Calculated properties

We ran LAK on Mg₃Zn₂O₅ (R3̄m) (at 2 GPa) and found that its average electron effective mass is 0.36 m_0.
When LuAl2GaO6 (R3) is calculated with r²SCAN, the volume is 10 Å3/atom.
When In2PAs (P-4m2) is calculated with GGA-PBEsol, the bulk modulus is 60 GPa.
We ran GGA-PBEsol on ScGaN₂ (P4/mmm) (remark: without LO-TO splitting) and found that its top zone-centre optical mode is 553 cm^-1.
We ran PET-MAD-S 1.6+D3(BJ) (machine-learned potential) on Ga4P2AsSb (I-4) and found that its volume is 22 Å3/atom.
We ran revPBE+D3(BJ) on GeSn₅N₈ (Pm) (+3% biaxial (001) strain at constant perpendicular cell length) and found that its computed E_gap is 0.0 eV.
When Ti₂TaC₂Si (P6₃mc) is calculated with PET-MAD-S 1.6 (machine-learned potential) (remark: without LO-TO splitting), the top zone-centre optical mode is 629 cm^-1.
We ran SevenNet-l3i5 (machine-learned potential) on La₂ScIn₉ (P3̄m1) and found that its lowest optical phonon frequency at Γ (imaginary shown as negative) is 33.67 cm^-1.
We ran HSE on cubic CaRuO₃ and found that its total magnetic moment per atom is 0.4 Bohr magnetons per atom.
We ran SCAN on Ta₂ZnPb (Pmmm) (remark: doubtful) and found that its avg. Fermi velocity v_F is 4.751 10⁵ m/s.
We ran GW (G0W0@PBE) on HgMgSeTe (R3m) ([112̄0]–[0001] shear strain: +4.5%) and found that its computed E_gap is 0.8 eV.
When rock-salt TaC (Fm-3m) is calculated with AM05, the volume is 11 Å3/atom. When it is measured, the volume is 11.04 Å³/atom (diffraction).
We ran GGA-PBE on cubic BaMoO₃ (at 4 GPa) and found that its volume is 13 Å3/atom.
We ran HSE06@PBE on a 2D sheet of GaTe and found that its computed E_gap is 2.2 eV.
We ran GGA-PBEsol on Ti₃NiSi₄ (Pm) and found that its volume is 14 Å3/atom.
When CoFeNi₂ (P4mm) (uniaxial [001] strain of +2%) is calculated with MACE-MPA-0 (machine-learned potential), the E_strained − E_unstrained is 2.373 meV/atom and the uniaxial tensile stress (negative in compression) is 3.449 GPa.